Simulation summary

Calculations on W3Mo4 (Fmm2) (under 2 GPa) with EAM (force field) yield an average volume per atom of 16 Å3/atom. Calculations on RnF3 (P2_1/c) with rVV10 (remark: without LO-TO splitting) yield a highest Γ-point phonon frequency of 504 1/cm. Calculations on nitrogen(IV) oxide (P2_1/c) with r2SCAN+D3(BJ) yield an a-axis lattice constant of 5.830 Å, a unit cell dimension b of 4.559 Å, a lattice parameter c of 6.335 Å, a ρ_calc of 2.082 g/cm³, a mean nearest-neighbour distance of 1.196 Å and a ∠(a, c) of the conventional cell of 119.4 degrees. In the lab, it shows a = 5.917, b = 4.758 Å (diffraction, on the paper's own axes). In the lab, NO2 (solid, Im-3) shows a density of 1.979 g/cm³ (78 K). Calculations on Ba3NbFe2S9 (P-3m1) (under 0.5 GPa) with r²SCAN yield an electronic density of states near the Fermi level (within about 0.4 eV) of 0.429 states/eV per atom, an electron spin polarization in an energy window around E_F of -25.56 % and a maximum site-projected spin moment of 3.485 Bohr magnetons.